{"compound": "Ta8Mo", "space_group": "I4/mmm", "method": "SevenNet-l3i5 (machine-learned potential)", "softest optical mode frequency at q = 0 (negative if unstable) [cm⁻¹]": 67.68}
{"compound": "Mg4CdSe2Te3", "space_group": "R3m", "method": "HSE06", "remark": "doubtful: it includes the strain energy of another functional's geometry", "ΔEf [eV/atom]": -1.05}
{"compound": "K3TaSeTe3", "space_group": "R3m", "method": "PBEsol", "electron effective mass [m_e]": 0.94}
{"compound": "ZrS", "space_group": "P4/nmm", "method": "GFN1-xTB (tight binding)", "calculated energy band gap [eV]": 0.00, "measured": "ZrS (NaCl type, Fm-3m): band gap 0 eV (a metal, no gap)"}
{"compound": "Hf3SnS5Se3", "space_group": "P3m1", "method": "HSE06", "remark": "doubtful: it includes the strain energy of another functional's geometry", "ΔEf [eV/atom]": -1.36}
{"compound": "C4N5O3", "space_group": "P-1", "system": "at 4.5 GPa", "method": "r2SCAN+D3(BJ)", "average volume per atom [Å3/atom]": 9.9}
{"compound": "La2Pd4Pt2Al", "space_group": "C2/m", "method": "vdW-DF3-opt2", "DOS within ~0.2 eV of EF [states/eV per atom]": 0.361}
{"compound": "3R-Nb2CS2", "method": "r2SCAN+D3(BJ)", "cell parameter a [Å]": 3.277, "c [Å]": 25.45, "density [g/cm^3]": 5.514, "average nearest-neighbor distance [Å]": 2.335, "shortest Nb nearest-neighbour distance [Å]": 2.234, "distance from niobium to the furthest atom in its first coordination sphere [Å]": 2.485, "measured": "a = 3.274, c = 25.465 Å (diffraction)"}
{"compound": "Ca2CrSbO6", "space_group": "C2/m", "method": "PBEsol", "magnetization M [μB/atom]": 0.30, "measured": "Ca2CrSbO6 (P21/c): saturation moment per atom 0.235 μB (polycrystal, 2 K, magnetization)"}
{"compound": "Zr5As4", "space_group": "P6_3/mcm", "method": "r2SCAN", "ΔEf [eV/atom]": -1.12}
{"compound": "CdHg3Zn4Se8", "space_group": "P3m1", "system": "+0.8% biaxial strain in the (10-10) plane", "method": "MACE-MPA-0 (machine-learned potential)", "elastic strain energy [meV atom⁻¹]": 0.799, "average in-plane stress (tensile positive) [GPa]": 0.591}
{"compound": "BaRa2Sc3Si3H3", "space_group": "R3", "method": "LAK", "electron effective mass [m_e]": 1.31}